Relaxed structures from a DFT study of interstitial Ta in HfZrO4 (Cmmm)

They can include metastable forms and reference structures, such as a clean host or a free molecule. Learned potentials proposed many of the starting structures, and made any amorphous part.

A periodic cell (Hf12O48TaZr12, charge -1, net moment 2 μB), relaxed in HSE06:
73
Lattice="6.855 -6.8707 0 -6.855 -6.8707 0 0 0 -9.7154" pbc="T T T"
Hf -3.363 -10.316 -9.713
O 1.371 -10.268 -9.691
Hf 3.428 -10.297 -9.708
O -1.312 -10.216 -9.714
O -4.766 -6.904 -9.69
Hf 0.02 -6.887 -9.708
O 2.076 -6.911 -9.691
Hf 6.81 -6.868 -9.712
O 1.359 -3.412 -9.69
O -0.037 -12.406 -8.097
Zr 0.002 -10.299 -8.097
O -3.431 -8.984 -8.097
O 3.44 -8.993 -8.096
O 0.008 -8.192 -8.097
Zr -3.397 -6.901 -8.097
Zr 3.446 -6.886 -8.096
O -0.036 -5.541 -8.096
O -3.371 -4.773 -8.097
O 3.485 -4.779 -8.096
Zr -0.01 -3.413 -8.096
O 0.024 -1.33 -8.096
Hf -3.362 -10.317 -6.481
O 1.371 -10.274 -6.503
Hf 3.428 -10.298 -6.485
O -1.311 -10.213 -6.478
O -2.084 -6.997 -6.463
O 4.759 -6.969 -6.479
O -4.766 -6.903 -6.503
Hf 0.02 -6.888 -6.485
O 2.076 -6.917 -6.503
Hf 6.811 -6.869 -6.481
O 1.359 -3.41 -6.503
O -1.323 -3.318 -6.462
O -0.078 -5.434 -5.002
O -3.328 -4.88 -5.002
O -0.007 -12.407 -4.924
Zr -3.483 -6.979 -4.891
O 3.454 -4.778 -4.924
Zr 0.077 -3.336 -4.89
Zr 0.068 -10.275 -4.788
O -3.438 -9.025 -4.813
Zr 3.378 -6.912 -4.787
O 0.029 -1.289 -4.813
O 3.32 -9.116 -4.688
O 0.128 -8.068 -4.687
Hf -0.018 -13.598 -3.238
O 1.485 -10.773 -3.237
O -1.353 -10.424 -3.24
Ta 1.724 -8.592 -3.239
O -4.76 -6.831 -3.239
O 4.801 -6.761 -3.238
O -2.162 -6.741 -3.239
Hf -0.138 -6.445 -3.239
O 1.962 -6.412 -3.24
Hf -3.269 -3.869 -3.239
O -1.246 -3.573 -3.238
Hf 3.465 -3.587 -3.24
O 1.353 -3.484 -3.239
O 3.319 -9.117 -1.791
O 0.128 -8.069 -1.79
Zr 0.07 -10.273 -1.691
O -3.437 -9.025 -1.665
Zr 3.379 -6.91 -1.69
O 0.031 -1.289 -1.665
O -0.006 -12.407 -1.554
Zr -3.484 -6.978 -1.588
O 3.455 -4.778 -1.554
Zr 0.076 -3.336 -1.587
O -0.08 -5.434 -1.476
O -3.329 -4.88 -1.476
O -2.085 -6.997 -0.015
O 4.759 -6.972 0
O -1.323 -3.317 -0.015

A periodic cell (Hf12O48TaZr12, charge -1), relaxed in HSE06:
73
Lattice="6.855 -6.8707 0 -6.855 -6.8707 0 0 0 -9.7154" pbc="T T T"
O 1.383 -10.279 -9.689
O -4.782 -6.906 -9.693
Hf -0.003 -6.872 -9.708
O 2.064 -6.904 -9.689
Hf -3.404 -3.442 -9.708
O 1.374 -3.41 -9.693
O -0.044 -12.399 -8.097
Zr 0.014 -10.288 -8.097
O -3.422 -8.997 -8.097
O 3.449 -9.002 -8.096
O -0.001 -8.183 -8.097
Zr -3.416 -6.911 -8.098
Zr 3.434 -6.897 -8.096
O -0.043 -5.527 -8.097
O -3.365 -4.787 -8.097
O 3.492 -4.786 -8.096
Zr 0.008 -3.403 -8.097
O 0.014 -1.318 -8.096
Hf -3.351 -10.331 -6.477
O 1.383 -10.281 -6.504
O -1.295 -10.221 -6.476
O -2.103 -6.986 -6.465
O 4.743 -6.962 -6.476
O -4.781 -6.904 -6.5
Hf -0.004 -6.872 -6.485
O 2.064 -6.906 -6.504
Hf 6.798 -6.856 -6.476
Hf -3.404 -3.442 -6.485
O 1.374 -3.408 -6.501
O -1.304 -3.329 -6.465
O -0.072 -5.432 -4.991
O -3.334 -4.882 -4.991
O -0.021 -12.395 -4.914
Zr -3.5 -6.981 -4.885
O 3.467 -4.79 -4.913
Zr 0.093 -3.333 -4.885
Zr 0.092 -10.244 -4.803
O -3.427 -9.031 -4.818
Zr 3.353 -6.944 -4.8
O 0.019 -1.284 -4.818
O 3.374 -9.123 -4.716
O 0.075 -8.062 -4.716
Hf -0.04 -13.597 -3.238
O 1.482 -10.75 -3.24
O -1.316 -10.368 -3.239
Ta 1.724 -8.593 -3.239
O -4.784 -6.841 -3.239
O 4.764 -6.817 -3.239
O -2.181 -6.748 -3.239
Hf -0.16 -6.471 -3.239
O 1.965 -6.435 -3.237
Hf -3.248 -3.843 -3.239
O -1.226 -3.567 -3.238
Hf 3.487 -3.588 -3.239
O 1.377 -3.473 -3.238
O 3.372 -9.123 -1.762
O 0.074 -8.062 -1.762
Zr 0.094 -10.241 -1.677
O -3.426 -9.03 -1.66
Zr 3.355 -6.941 -1.675
O 0.019 -1.284 -1.659
O -0.019 -12.395 -1.564
Zr -3.5 -6.981 -1.593
O 3.468 -4.79 -1.564
Zr 0.093 -3.333 -1.592
O -0.073 -5.432 -1.487
O -3.335 -4.882 -1.487
Hf -3.351 -10.329 -0.002
O -1.295 -10.223 -0.002
O -2.103 -6.985 -0.013
O 4.743 -6.964 -0.002
Hf 6.798 -6.855 -0.001
O -1.305 -3.328 -0.013

A periodic cell (Hf12O48TaZr12, charge +5), relaxed in DD-RSH-CAM:
73
Lattice="6.855 -6.8707 0 -6.855 -6.8707 0 0 0 -9.7154" pbc="T T T"
Hf -3.41 -10.2 -9.714
O -2.132 -6.88 -9.713
O 0.025 -5.588 -8.151
Zr 0.039 -10.394 -8.125
O 3.387 -8.949 -8.133
Zr -3.438 -6.807 -8.125
Zr 3.409 -6.822 -8.142
O 3.444 -4.739 -8.144
Zr 0.051 -3.503 -8.141
O 0.077 -1.377 -8.135
O 0.02 -12.482 -8.04
O -3.489 -8.926 -8.049
O 0.101 -8.273 -8.046
O -3.416 -4.715 -8.043
O -1.355 -10.32 -6.569
O -2.024 -6.866 -6.6
Hf 3.6 -10.12 -6.547
O 4.738 -6.958 -6.502
Hf 0.091 -6.811 -6.545
O 2.123 -6.846 -6.461
O 1.34 -3.494 -6.467
Hf 3.377 -3.505 -6.535
O -1.275 -3.367 -6.502
Hf -0.143 -0.208 -6.547
O 1.356 -10.608 -6.196
O -4.733 -6.594 -6.208
O -0.128 -12.461 -4.857
Zr -0.417 -10.07 -4.86
O -3.247 -9.051 -4.858
O 3.43 -8.959 -4.858
O -0.26 -8.116 -4.858
Zr -2.884 -7.138 -4.858
Zr 3.423 -6.834 -4.858
O -0.043 -5.558 -4.857
Ta -5.104 -5.194 -4.852
O 3.5 -4.767 -4.857
O -3.24 -4.748 -4.858
Zr 0.045 -3.49 -4.857
O 0.033 -1.369 -4.857
O 1.36 -10.61 -3.515
O -4.734 -6.595 -3.506
O 2.123 -6.847 -3.253
Hf 3.601 -10.118 -3.166
O 4.737 -6.96 -3.212
Hf 0.091 -6.812 -3.171
O 1.341 -3.493 -3.248
Hf 3.378 -3.504 -3.179
O -1.274 -3.365 -3.212
Hf -0.146 -0.211 -3.166
O -1.353 -10.32 -3.148
O -2.024 -6.866 -3.116
O 0.018 -12.482 -1.676
O -3.485 -8.927 -1.665
O 0.1 -8.273 -1.669
O -3.413 -4.715 -1.672
Zr 0.035 -10.393 -1.59
O 3.387 -8.948 -1.58
Zr -3.432 -6.806 -1.586
Zr 3.408 -6.821 -1.573
O 0.024 -5.589 -1.564
O 3.444 -4.738 -1.571
Zr 0.052 -3.505 -1.574
O 0.076 -1.378 -1.578
Hf 0.007 -13.731 0
O 1.348 -10.402 0
O -1.261 -10.32 0.001
Hf 0.012 -7.005 0.001
O 2.09 -6.88 0.001
O 4.766 -6.867 0.001
O -4.746 -6.795 0
Hf -3.402 -3.467 0.001
O -1.306 -3.459 0.001
O 1.372 -3.447 0

A periodic cell (Hf12O48TaZr12, charge +4, net moment 1 μB), relaxed in DD-RSH-CAM with forces of up to 0.16 eV/Å left:
73
Lattice="6.855 -6.8707 0 -6.855 -6.8707 0 0 0 -9.7154" pbc="T T T"
Hf -6.804 -6.886 -9.67
O -2.14 -6.776 -9.692
Hf -0.145 -6.662 -9.653
Hf -3.277 -3.618 -9.653
O -1.282 -3.504 -9.692
Hf 3.382 -3.394 -9.67
O -1.357 -10.32 -9.628
O 4.79 -6.831 -9.628
O 0.083 -12.339 -8.129
Zr 0.039 -10.22 -8.074
O -3.415 -9.006 -8.062
O 3.452 -9.019 -8.147
O -0.019 -8.132 -8.147
Zr -3.465 -6.924 -8.059
Zr 3.396 -6.931 -8.073
O 0.053 -5.486 -8.055
O -3.476 -4.794 -8.055
O 3.352 -4.812 -8.129
Zr 0.044 -3.356 -8.059
O -0.007 -1.274 -8.062
Hf -0.012 -13.628 -6.479
O -1.272 -10.292 -6.48
Hf 3.455 -10.274 -6.479
O 1.349 -10.2 -6.479
O 2.085 -6.951 -6.479
O -4.785 -6.879 -6.479
O -2.111 -6.877 -6.479
Hf -0.021 -6.876 -6.479
O 4.705 -6.859 -6.479
Hf 3.445 -3.523 -6.479
O -1.31 -3.403 -6.479
O 1.364 -3.401 -6.479
Zr 0.037 -10.22 -4.885
O -3.415 -9.006 -4.896
Zr -3.465 -6.924 -4.9
Zr 3.395 -6.931 -4.885
O 0.054 -5.486 -4.904
O -3.475 -4.795 -4.904
Zr 0.044 -3.356 -4.9
O -0.007 -1.274 -4.897
O 0.081 -12.339 -4.829
O 3.452 -9.019 -4.811
O -0.019 -8.132 -4.811
O 3.351 -4.812 -4.829
O -1.357 -10.319 -3.33
Hf -6.804 -6.886 -3.289
O -2.139 -6.776 -3.267
O 4.79 -6.831 -3.33
Hf -0.145 -6.662 -3.305
Hf -3.277 -3.619 -3.305
O -1.282 -3.504 -3.266
Hf 3.382 -3.394 -3.288
O -4.756 -6.909 -3.232
O 1.334 -3.371 -3.232
O 1.375 -10.036 -3.032
O 2.058 -7.115 -3.032
O -0.101 -12.44 -1.621
Zr -0.359 -10.475 -1.622
O -3.359 -8.985 -1.621
O 3.626 -9.031 -1.621
Ta 1.717 -8.575 -1.622
O -0.193 -8.12 -1.621
Zr -3.452 -6.914 -1.621
Zr 3.793 -6.676 -1.621
O 0.02 -5.481 -1.621
O -3.442 -4.799 -1.621
O 3.534 -4.711 -1.621
Zr 0.031 -3.366 -1.621
O -0.063 -1.295 -1.621
O 1.375 -10.035 -0.211
O 2.059 -7.115 -0.211
O -4.756 -6.909 -0.011
O 1.334 -3.371 -0.011

A periodic cell (Hf12O48TaZr12, charge +3), relaxed in DD-RSH-CAM with forces of up to 0.17 eV/Å left:
73
Lattice="6.855 -6.8707 0 -6.855 -6.8707 0 0 0 -9.7154" pbc="T T T"
Hf 0.029 -13.71 -9.69
O -2.147 -6.773 -9.695
Hf -0.141 -6.664 -9.657
Hf -3.28 -3.616 -9.655
O -1.274 -3.508 -9.695
Hf 3.404 -3.441 -9.69
O -1.345 -10.33 -9.633
O 4.78 -6.82 -9.633
O 0.084 -12.335 -8.115
Zr 0.046 -10.22 -8.082
O -3.413 -9.014 -8.078
O 3.472 -9.02 -8.145
O -0.038 -8.13 -8.144
Zr -3.475 -6.934 -8.065
Zr 3.389 -6.93 -8.083
O 0.04 -5.481 -8.053
O -3.463 -4.8 -8.053
O 3.351 -4.815 -8.115
Zr 0.052 -3.346 -8.065
O -0.01 -1.267 -8.079
Hf -0.022 -13.645 -6.48
O -1.272 -10.289 -6.48
O 1.355 -10.193 -6.478
O 2.079 -6.958 -6.479
O -4.789 -6.893 -6.479
O -2.118 -6.887 -6.48
Hf -0.027 -6.874 -6.479
O 4.705 -6.861 -6.479
Hf 3.454 -3.506 -6.478
Hf -3.395 -3.407 -6.481
O -1.304 -3.393 -6.479
O 1.367 -3.387 -6.479
Zr 0.043 -10.22 -4.877
O -3.412 -9.013 -4.879
Zr -3.473 -6.935 -4.894
Zr 3.389 -6.931 -4.876
O 0.041 -5.481 -4.906
O -3.461 -4.799 -4.907
Zr 0.052 -3.346 -4.894
O -0.009 -1.267 -4.88
O 0.082 -12.335 -4.843
O 3.472 -9.021 -4.814
O -0.039 -8.13 -4.814
O 3.349 -4.816 -4.843
Hf 0.029 -13.71 -3.268
O -1.346 -10.33 -3.324
O -2.147 -6.772 -3.264
O 4.779 -6.821 -3.325
Hf -0.141 -6.664 -3.302
Hf -3.28 -3.617 -3.302
O -1.275 -3.507 -3.264
Hf 3.404 -3.441 -3.268
O -4.765 -6.91 -3.234
O 1.343 -3.369 -3.234
O 1.41 -10.041 -3.082
O 2.024 -7.109 -3.081
O -0.049 -12.4 -1.621
Zr -0.278 -10.378 -1.621
O -3.35 -8.998 -1.622
O 3.653 -9.05 -1.62
Ta 1.714 -8.575 -1.621
O -0.222 -8.102 -1.621
Zr -3.464 -6.927 -1.622
Zr 3.712 -6.772 -1.621
O 0.026 -5.471 -1.621
O -3.448 -4.809 -1.621
O 3.482 -4.75 -1.622
Zr 0.043 -3.353 -1.622
O -0.071 -1.282 -1.621
O 1.409 -10.043 -0.162
O 2.025 -7.109 -0.162
O -4.765 -6.911 -0.009
O 1.343 -3.37 -0.009

A periodic cell (Hf12O48TaZr12, charge +2, net moment 1 μB), relaxed in DD-RSH-CAM with forces of up to 0.11 eV/Å left:
73
Lattice="6.855 -6.8707 0 -6.855 -6.8707 0 0 0 -9.7154" pbc="T T T"
Hf -6.813 -6.854 -9.695
O -2.139 -6.773 -9.683
Hf -0.107 -6.746 -9.682
Hf -3.316 -3.533 -9.681
O -1.283 -3.508 -9.683
Hf 3.392 -3.426 -9.695
O -1.364 -10.335 -9.616
O 4.799 -6.814 -9.616
O 0.088 -12.357 -8.112
Zr 0.048 -10.25 -8.087
O -3.424 -8.992 -8.081
O 3.453 -8.993 -8.129
O -0.019 -8.156 -8.129
Zr -3.469 -6.896 -8.073
Zr 3.388 -6.901 -8.088
O 0.038 -5.509 -8.07
O -3.461 -4.773 -8.071
O 3.347 -4.793 -8.111
Zr 0.045 -3.384 -8.074
O 0.001 -1.289 -8.082
Hf -0.021 -13.677 -6.481
O -1.281 -10.303 -6.479
O 1.354 -10.221 -6.478
O -4.783 -6.876 -6.479
O -2.114 -6.871 -6.48
Hf -0.024 -6.869 -6.478
O 2.08 -6.93 -6.48
O 4.714 -6.848 -6.479
Hf 3.453 -3.473 -6.478
Hf -3.398 -3.412 -6.481
O -1.307 -3.409 -6.479
O 1.361 -3.404 -6.48
Zr 0.045 -10.25 -4.871
O -3.423 -8.991 -4.877
Zr -3.467 -6.896 -4.885
Zr 3.386 -6.901 -4.87
O 0.04 -5.508 -4.888
O -3.46 -4.771 -4.888
Zr 0.047 -3.384 -4.885
O 0.002 -1.288 -4.877
O 0.086 -12.358 -4.848
O 3.453 -8.995 -4.83
O -0.02 -8.158 -4.829
O 3.345 -4.794 -4.847
O -1.365 -10.336 -3.342
Hf -6.813 -6.854 -3.263
O -2.138 -6.772 -3.276
O 4.798 -6.816 -3.342
Hf -0.106 -6.747 -3.277
Hf -3.315 -3.534 -3.276
O -1.283 -3.507 -3.275
Hf 3.391 -3.426 -3.264
O -4.755 -6.898 -3.225
O 1.333 -3.381 -3.224
O 1.363 -10.094 -3.082
O 2.071 -7.056 -3.081
O -0.072 -12.413 -1.621
Zr -0.311 -10.366 -1.622
O -3.355 -8.984 -1.622
O 3.761 -9.021 -1.621
Ta 1.716 -8.576 -1.621
O -0.328 -8.13 -1.621
Zr -3.423 -6.895 -1.622
Zr 3.745 -6.785 -1.621
O 0.023 -5.5 -1.622
O -3.445 -4.78 -1.621
O 3.506 -4.738 -1.622
Zr 0.002 -3.385 -1.621
O -0.066 -1.297 -1.621
O 1.362 -10.095 -0.161
O 2.07 -7.057 -0.161
O -4.754 -6.899 -0.019
O 1.333 -3.382 -0.018

A periodic cell (Hf12O48TaZr12, charge +1), relaxed in DD-RSH-CAM with forces of up to 0.11 eV/Å left:
73
Lattice="6.855 -6.8707 0 -6.855 -6.8707 0 0 0 -9.7154" pbc="T T T"
Hf -3.399 -10.306 -9.693
O -1.309 -10.262 -9.7
O 1.344 -10.319 -9.706
Hf 3.427 -10.299 -9.695
O -4.757 -6.897 -9.686
Hf 0.013 -6.902 -9.693
O 2.095 -6.881 -9.707
O 4.749 -6.943 -9.7
O 1.341 -3.435 -9.686
Hf -0.017 -0.024 -9.692
O -0.021 -12.431 -8.087
Zr 0.002 -10.322 -8.086
O -3.421 -8.981 -8.087
O 3.401 -8.987 -8.086
O 0.039 -8.216 -8.087
Zr -3.399 -6.89 -8.087
Zr 3.436 -6.879 -8.086
O -0.029 -5.576 -8.087
O -3.387 -4.753 -8.087
O 3.461 -4.77 -8.086
Zr -0.016 -3.441 -8.086
O 0.006 -1.349 -8.086
Hf -3.398 -10.307 -6.48
O -1.31 -10.259 -6.473
O 1.344 -10.321 -6.466
Hf 3.427 -10.3 -6.478
O -2.08 -6.983 -6.453
O -4.757 -6.896 -6.487
Hf 0.013 -6.903 -6.48
O 2.095 -6.883 -6.466
O 4.749 -6.94 -6.474
O 1.341 -3.434 -6.487
O -1.335 -3.348 -6.452
Hf -0.017 -0.025 -6.48
O -0.052 -5.479 -4.968
O -3.362 -4.853 -4.966
O -0.068 -12.447 -4.888
Zr -3.467 -6.958 -4.874
O 3.506 -4.756 -4.888
Zr 0.052 -3.374 -4.873
Zr 0.02 -10.367 -4.848
O -3.444 -9.011 -4.821
Zr 3.419 -6.837 -4.847
O 0.028 -1.32 -4.822
O 3.26 -9.057 -4.675
O 0.18 -8.143 -4.676
Hf -0.018 -13.693 -3.228
O 1.375 -10.738 -3.229
O -1.297 -10.294 -3.229
Ta 1.718 -8.6 -3.229
O 4.737 -6.907 -3.228
O -4.766 -6.836 -3.229
O -2.136 -6.766 -3.229
Hf -0.105 -6.5 -3.229
O 2.064 -6.464 -3.229
Hf -3.31 -3.83 -3.229
O -1.28 -3.567 -3.229
O 1.351 -3.496 -3.228
Hf 3.457 -3.509 -3.23
O 3.259 -9.058 -1.783
O 0.178 -8.144 -1.781
O -0.067 -12.446 -1.569
Zr 0.022 -10.365 -1.612
O -3.443 -9.011 -1.636
Zr -3.467 -6.957 -1.584
Zr 3.419 -6.836 -1.609
O 3.507 -4.755 -1.569
Zr 0.051 -3.373 -1.584
O 0.028 -1.32 -1.636
O -0.054 -5.479 -1.491
O -3.363 -4.853 -1.491
O -2.081 -6.982 -0.005
O -1.335 -3.348 -0.005

A periodic cell (Hf12O48TaZr12, net moment 1 μB), relaxed in DD-RSH-CAM with forces of up to 0.11 eV/Å left:
73
Lattice="6.855 -6.8707 0 -6.855 -6.8707 0 0 0 -9.7154" pbc="T T T"
Hf -3.378 -10.32 -9.699
O -1.301 -10.252 -9.704
O 1.356 -10.309 -9.694
O 4.741 -6.951 -9.704
O -4.769 -6.904 -9.686
Hf 0.001 -6.89 -9.695
O 2.082 -6.891 -9.694
Hf 6.817 -6.88 -9.699
Hf -3.416 -3.44 -9.696
O 1.353 -3.428 -9.687
O -0.035 -12.422 -8.087
Zr 0.005 -10.311 -8.086
O -3.42 -8.992 -8.087
O 3.42 -8.997 -8.086
O 0.02 -8.205 -8.087
Zr -3.412 -6.902 -8.086
Zr 3.434 -6.89 -8.086
O -0.033 -5.555 -8.086
O -3.383 -4.775 -8.087
O 3.474 -4.779 -8.086
Zr -0.003 -3.429 -8.086
O 0.005 -1.338 -8.086
Hf -3.377 -10.321 -6.474
O -1.302 -10.25 -6.469
O 1.357 -10.31 -6.479
O -2.095 -6.981 -6.456
O -4.769 -6.903 -6.487
Hf 0.001 -6.891 -6.478
O 2.083 -6.893 -6.479
O 4.741 -6.949 -6.469
Hf 6.817 -6.881 -6.473
Hf -3.417 -3.441 -6.478
O 1.354 -3.427 -6.487
O -1.319 -3.35 -6.456
O -0.06 -5.465 -4.966
O -3.354 -4.866 -4.965
O -0.046 -12.43 -4.892
Zr -3.484 -6.968 -4.875
O 3.485 -4.772 -4.892
Zr 0.068 -3.363 -4.874
Zr 0.056 -10.314 -4.825
O -3.435 -9.021 -4.819
Zr 3.382 -6.891 -4.823
O 0.019 -1.31 -4.819
O 3.313 -9.092 -4.709
O 0.127 -8.109 -4.71
Hf -0.031 -13.658 -3.228
O 1.421 -10.744 -3.23
O -1.303 -10.33 -3.229
Ta 1.719 -8.601 -3.228
O 4.743 -6.873 -3.228
O -4.775 -6.848 -3.229
O -2.161 -6.766 -3.229
Hf -0.132 -6.511 -3.229
O 2.019 -6.459 -3.228
Hf -3.283 -3.82 -3.229
O -1.255 -3.566 -3.229
O 1.36 -3.483 -3.228
Hf 3.471 -3.543 -3.23
O 3.313 -9.092 -1.748
O 0.125 -8.109 -1.748
O -0.045 -12.43 -1.566
Zr 0.058 -10.311 -1.635
O -3.434 -9.021 -1.639
Zr -3.484 -6.968 -1.584
Zr 3.384 -6.888 -1.632
O 3.486 -4.772 -1.566
Zr 0.068 -3.363 -1.583
O 0.019 -1.31 -1.639
O -0.062 -5.465 -1.492
O -3.355 -4.866 -1.492
O -2.096 -6.981 -0.002
O -1.32 -3.35 -0.002

A periodic cell (Hf12O48TaZr12, charge -2, net moment 1 μB), relaxed in DD-RSH-CAM with forces of up to 0.13 eV/Å left:
73
Lattice="6.855 -6.8707 0 -6.855 -6.8707 0 0 0 -9.7154" pbc="T T T"
O 1.379 -10.264 -9.675
O -1.31 -10.222 -9.705
O 4.757 -6.964 -9.706
O -4.766 -6.91 -9.695
Hf 0.02 -6.876 -9.71
O 2.068 -6.918 -9.675
Hf -3.427 -3.438 -9.71
O 1.358 -3.405 -9.695
O -0.034 -12.404 -8.097
Zr 0.008 -10.289 -8.097
O -3.433 -8.993 -8.097
O 3.456 -9.004 -8.096
O -0.009 -8.181 -8.097
Zr -3.408 -6.911 -8.097
Zr 3.439 -6.896 -8.096
O -0.035 -5.526 -8.097
O -3.373 -4.788 -8.097
O 3.481 -4.781 -8.096
Zr 0 -3.403 -8.097
O 0.026 -1.321 -8.096
Hf -3.349 -10.329 -6.475
O 1.379 -10.267 -6.519
O -1.31 -10.22 -6.487
O -2.098 -6.985 -6.469
O 4.758 -6.963 -6.488
O -4.766 -6.909 -6.498
Hf 0.019 -6.876 -6.484
O 2.068 -6.922 -6.518
Hf 6.797 -6.856 -6.475
Hf -3.427 -3.439 -6.484
O 1.358 -3.404 -6.498
O -1.309 -3.329 -6.47
O -0.074 -5.431 -4.995
O -3.332 -4.883 -4.995
O 0.014 -12.407 -4.917
Zr -3.486 -6.977 -4.889
O 3.432 -4.777 -4.917
Zr 0.08 -3.337 -4.889
Zr 0.085 -10.239 -4.761
O -3.43 -9.024 -4.819
Zr 3.361 -6.948 -4.76
O 0.022 -1.29 -4.819
O 3.372 -9.14 -4.711
O 0.077 -8.045 -4.711
Hf -0.024 -13.589 -3.238
O 1.512 -10.751 -3.238
O -1.36 -10.45 -3.24
Ta 1.724 -8.593 -3.239
O -4.76 -6.846 -3.239
O -2.181 -6.732 -3.239
O 4.808 -6.735 -3.238
Hf -0.152 -6.469 -3.239
O 1.936 -6.434 -3.239
Hf -3.255 -3.845 -3.239
O -1.226 -3.582 -3.238
Hf 3.472 -3.596 -3.239
O 1.353 -3.469 -3.239
O 3.37 -9.139 -1.767
O 0.076 -8.046 -1.767
Zr 0.086 -10.237 -1.718
O -3.429 -9.024 -1.658
Zr 3.363 -6.946 -1.717
O 0.022 -1.29 -1.659
O 0.015 -12.408 -1.56
Zr -3.487 -6.977 -1.589
O 3.433 -4.778 -1.56
Zr 0.079 -3.337 -1.588
O -0.075 -5.431 -1.483
O -3.333 -4.883 -1.483
Hf -3.349 -10.329 -0.002
O -2.099 -6.985 -0.008
Hf 6.797 -6.856 -0.002
O -1.309 -3.329 -0.009

A periodic cell (Hf12O48TaZr12, charge -3), relaxed in DD-RSH-CAM with forces of up to 0.18 eV/Å left:
73
Lattice="6.855 -6.8707 0 -6.855 -6.8707 0 0 0 -9.7154" pbc="T T T"
O 1.342 -10.621 -9.711
Hf -3.392 -10.308 -9.71
O -1.288 -10.253 -9.711
Ta 1.703 -8.468 -9.712
Hf 6.822 -6.865 -9.71
O -4.769 -6.834 -9.71
O -2.161 -6.781 -9.71
O 4.797 -6.719 -9.71
Hf -0.161 -6.321 -9.71
O 1.935 -6.302 -9.712
Hf -3.343 -3.549 -9.71
O 1.458 -3.141 -9.709
O -1.424 -3.042 -9.711
O 0.112 -8.124 -8.187
Zr 3.344 -6.892 -8.194
Zr 0.02 -3.483 -8.203
O -0.028 -12.418 -8.05
Zr 0.02 -10.323 -8.08
O -3.372 -8.955 -8.074
Zr -3.478 -6.895 -8.071
O 3.443 -4.707 -8.081
O 0.007 -1.297 -8.099
O 3.106 -9.042 -8.034
O -3.343 -4.806 -8.037
O -0.171 -5.481 -7.835
O -1.337 -10.285 -6.477
O -2.126 -6.957 -6.458
O 4.733 -6.957 -6.466
O -4.783 -6.873 -6.466
Hf 0.002 -6.95 -6.455
Hf 6.784 -6.924 -6.484
O 1.337 -3.457 -6.462
Hf -3.415 -3.444 -6.456
O -1.366 -3.357 -6.455
Hf 3.398 -3.443 -6.48
O 1.305 -10.371 -6.441
O 2.054 -6.841 -6.433
O -0.07 -12.448 -4.853
Zr -0.036 -10.38 -4.853
O -3.461 -8.983 -4.853
O 3.37 -8.991 -4.852
O -0.024 -8.264 -4.852
Zr -3.446 -6.901 -4.853
Zr 3.42 -6.877 -4.852
O -0.054 -5.582 -4.853
O -3.444 -4.792 -4.853
O 3.473 -4.764 -4.853
Zr -0.021 -3.47 -4.852
O 0.023 -1.355 -4.852
O 1.305 -10.373 -3.263
O 2.055 -6.841 -3.272
O -1.366 -3.356 -3.25
O -1.338 -10.283 -3.228
O -2.126 -6.957 -3.246
O 4.734 -6.954 -3.241
O -4.783 -6.87 -3.239
Hf 0.001 -6.949 -3.249
Hf 6.785 -6.924 -3.219
O 1.337 -3.456 -3.243
Hf -3.415 -3.445 -3.249
Hf 3.399 -3.445 -3.225
O -0.172 -5.48 -1.869
O -0.029 -12.418 -1.655
O 3.108 -9.041 -1.672
O -3.343 -4.807 -1.669
Zr 0.019 -10.324 -1.627
O -3.373 -8.956 -1.631
Zr -3.478 -6.896 -1.634
O 3.443 -4.706 -1.624
O 0.007 -1.297 -1.606
O 0.115 -8.125 -1.519
Zr 3.344 -6.893 -1.51
Zr 0.021 -3.483 -1.502

A periodic cell (Hf12O48TaZr12, charge +1, net moment 2 μB), relaxed in DD-RSH-CAM with forces of up to 0.15 eV/Å left:
73
Lattice="6.855 -6.8707 0 -6.855 -6.8707 0 0 0 -9.7154" pbc="T T T"
Hf -3.416 -10.31 -9.691
O -1.319 -10.275 -9.699
Hf 3.42 -10.302 -9.696
O -4.753 -6.898 -9.688
Hf 0.019 -6.899 -9.696
O 4.758 -6.929 -9.7
O 1.337 -3.434 -9.688
Hf -0.002 -0.023 -9.69
O -0.011 -12.427 -8.087
Zr 0.019 -10.318 -8.084
O -3.425 -8.986 -8.087
O 3.398 -8.985 -8.086
O 0.041 -8.217 -8.087
Zr -3.393 -6.886 -8.087
Zr 3.419 -6.884 -8.088
O -0.016 -5.568 -8.087
O -3.4 -4.762 -8.086
O 3.45 -4.774 -8.086
Zr -0.022 -3.444 -8.085
O 0.01 -1.344 -8.086
Hf -3.413 -10.308 -6.483
O -1.32 -10.273 -6.473
O 1.332 -10.321 -6.455
Hf 3.42 -10.303 -6.477
O -2.078 -6.975 -6.458
O -4.753 -6.897 -6.485
Hf 0.019 -6.899 -6.478
O 2.109 -6.881 -6.456
O 4.759 -6.927 -6.474
O -1.337 -3.355 -6.457
O 1.337 -3.433 -6.485
Hf 0.001 -0.021 -6.482
O -0.057 -5.483 -4.956
O -3.357 -4.846 -4.954
O -0.052 -12.436 -4.885
Zr -0.027 -10.359 -4.851
Zr -3.457 -6.95 -4.876
Zr 3.471 -6.839 -4.856
O 3.491 -4.766 -4.885
Zr 0.043 -3.38 -4.875
O -3.442 -9.014 -4.825
O 0.027 -1.317 -4.825
O 3.292 -9.045 -4.719
O 0.144 -8.152 -4.721
Hf 0.008 -13.699 -3.229
O 1.392 -10.689 -3.227
O -1.328 -10.324 -3.228
Ta 1.718 -8.602 -3.229
O 4.767 -6.879 -3.229
O -4.759 -6.842 -3.229
O -2.143 -6.791 -3.229
Hf -0.116 -6.548 -3.231
O 2.048 -6.516 -3.231
Hf -3.299 -3.783 -3.227
O -1.272 -3.54 -3.229
O 1.344 -3.49 -3.228
Hf 3.432 -3.503 -3.229
O 3.294 -9.049 -1.738
O 0.146 -8.155 -1.738
O -0.052 -12.436 -1.572
Zr -0.03 -10.362 -1.603
O -3.442 -9.014 -1.632
Zr -3.458 -6.951 -1.583
Zr 3.467 -6.842 -1.606
O 3.491 -4.766 -1.573
Zr 0.041 -3.38 -1.583
O 0.027 -1.317 -1.632
O -0.058 -5.485 -1.504
O -3.358 -4.848 -1.502
O 1.331 -10.32 -0.001
O -2.079 -6.976 0
O 2.107 -6.88 -0.002
O -1.337 -3.355 0
